Calculated properties

compound  symmetry  system  observed  theory  result
xenotime-type scandium phosphate  -  -  optical gap = 7.5 eV (powder, exciton peak in VUV luminescence excitation spectrum)  GW (G0W0@r²SCAN)  computed band gap 8.01 eV
cadmium chloride  No. 141  (101) face, against: Si  -  HSE06, with the vacuum from r²SCAN+rVV10  ionisation energy by HSE06 8.79 eV; electron affinity by HSE06 4.36 eV
KLiO  Cmce  -  -  r²SCAN+rVV10  energy of formation -1.40 eV per atom
CsMgP2Pt5  No. 123  -  -  r²SCAN+rVV10  computed band gap 0.00 eV
F16Li4O7Re4Se  No. 6  -  -  r²SCAN+rVV10  volume 12.8 Å³ per atom
F2Li11O12Ta3  No. 12  -  -  HSE06  computed band gap 5.25 eV
CuZrTe2  P3m1  -  -  r²SCAN+rVV10  energy of formation -0.58 eV per atom
InPoTh  No. 62  -  -  r2SCAN  energy of formation -0.64 eV per atom